Simulation summary

tetragonal In6P3As2Sb [P-4m2, tetragonal], -1.2% uniaxial strain parallel to [110] / PW91 / calculated band gap 0.00 eV
LiCaVF6 [P-31c], on the lattice of LiCaInF6 / PBE+U / largest on-site spin moment 1.859 μ_B
MnP-type PtGe [Pnma], +0.75% biaxial strain in the (001) plane / PET-OMat-S (machine-learned potential) / atomic volume 16.9 Å³/atom; vs measured: unstrained PtGe (Pnma): volume 16.08 Å³/atom (diffraction)
Ti6VSiC4 [P-6m2] / GGA-PBEsol / magnetic moment 0.05 μB per atom
orthorhombic Zn3CdSeTe3 [Pmm2, orthorhombic] / GGA-PBEsol / unit-cell edge length a 4.300 Å / cell parameter along the b axis 8.560 Å / unit cell dimension c 6.079 Å / mass per unit volume 5.717 g/cm3 / average nearest-neighbor distance 2.562 Å
orthorhombic Cu2CsBr3 [Cmcm, orthorhombic], constrained to the CsCu2Cl3 lattice / HSE03 / calculated band gap 3.05 eV; vs measured: unstrained Cu2CsBr3 (Cmcm): optical gap 3.89 eV (powder, photoluminescence excitation peak at room temperature)
trigonal Ca2BaF6 [P-3m1, trigonal], P-3m1-type order, 17% pairs of dissimilar atoms / GGA-PBE (remark: doubtful: it includes the strain energy of another functional's geometry) / relative energy vs. the P-3m1 ordering with 33% heteroatomic pairs -3.966 meV/atom
SrRuO3 [Pnma], +1.2% biaxial strain in the (100) plane / PET-OMat-S (machine-learned potential) / strain energy 2.956 meV/atom / direction-averaged in-plane stress σip (positive for tension) 3.149 GPa
γ-gallium(II) selenide [R3m, rhombohedral], +1.2% biaxial strain parallel to (0001) / r²SCAN / electron band mass 0.14 m0; vs measured: unstrained GaSe (phase not stated): electron mass 0.5 m_e (in the basal plane)
trigonal Mo2S3Se [P-3m1, trigonal], +3% (0001) biaxial strain, out-of-plane dimension fixed / PBE+D3(BJ) / average nearest-neighbor distance 2.445 Å / shortest Mo nearest-neighbour distance 2.421 Å / distance from Mo to its farthest first-shell neighbor 2.536 Å
GaInSe3, two-dimensional crystal, uniaxial strain of +1% in the sheet plane, transverse to the shortest primitive vector / GGA-PBE / calculated minimum vertical band gap 0.415 eV
wurtzite ZnTe [P63mc], +1% biaxial strain in the (0001) plane / GGA-PBE (remark: doubtful) / static k value 11.8; vs measured: unstrained ZnTe (cubic, F-43m): static permittivity 9.7 (298 K)
tetragonal NiCoVSi6 [I4mm, tetragonal] / MACE-MPA-0 (machine-learned potential) / atomic volume 13.9 Å³/atom
hexagonal Pb2Al2Ni7 [P-6m2, hexagonal] / GGA-PBEsol / mass per unit volume 9.732 g/cm3 / average nearest-neighbor distance 2.414 Å / unit-cell edge length a 4.177 Å / unit cell dimension c 9.928 Å / mean Pb-site bond distance (CN = 10) 2.656 Å
TiSiO4 [I-4] / PBE+U (remark: doubtful) / electron band mass 6.09 m0
orthorhombic Pd3Pt3GeSi2 [Amm2, orthorhombic], -1.2% biaxial strain parallel to (001) / rSCAN / DOS near EF (about ±0.2 eV) 0.195 states/eV per atom / strain energy 1.942 meV/atom / direction-averaged in-plane stress σip (positive for tension) -1.647 GPa